When ZrSiO4 [P63mc] is calculated with HSE06, the calculated lowest direct bandgap is 6.402 eV.

We ran HSE06 on rhombohedral LaAlO3 [#167] (-0.8% uniaxial strain along [0001]) and found that its calculated lowest direct bandgap is 5.375 eV. In experiments on unstrained LaAlO3 (perovskite, R-3c), the band gap is 5.6 eV.

When alpha-PtO2 [#186] is calculated with HSE06+D3(BJ), the calculated lowest direct bandgap is 3.581 eV.

When ZrSnO4 [Cmmm] is calculated with GW (G₀W₀@PBE), the calculated lowest direct bandgap is 3.813 eV.

When Tl2AgRhH6 [#164] is calculated with GW (G₀W₀@HSE06), the calculated lowest direct bandgap is 2.993 eV.

We ran HSE06 on In4P3Bi [#215] and found that its calculated lowest direct bandgap is 0.231 eV.

We ran DD-PBE0 on InAl2P3 [I-4m2] and found that its calculated lowest direct bandgap is 2.418 eV.

We ran GW (G₀W₀@PBE) on MgZnO2 [P-6m2] (at 3 GPa) and found that its calculated lowest direct bandgap is 3.884 eV. Measurements on MgZnO2 (alloy, P63mc) find a band gap of 4.5 eV (film).